| Compound | Symmetry | Theory | V/N [Å3/atom] | experimental value |
|---|---|---|---|---|
| LiHg2AlO4 | Pc | r2SCAN meta-GGA | 13.8 | - |
| NiSn4 | I4_1/amd | r2SCAN meta-GGA | 23.6 | - |
| Nb4VBi2 | I4/mmm | r2SCAN meta-GGA | 21.7 | - |
| Li7Hf14N18 | P-3 | r2SCAN meta-GGA | 12.3 | - |
| RbAu(OH)4 | I222 | r²SCAN+rVV10 | 11.3 | - |
| YCoSi | Pnma | r2SCAN meta-GGA | 16.8 | - |
| Li8PbHg4Sn3Te16 | Pm | r²SCAN+rVV10 | 32.6 | - |
| LBO (LiB3O5) | - | r2SCAN meta-GGA | 8.9 | volume 8.98 Å³/atom (173 K, diffraction) |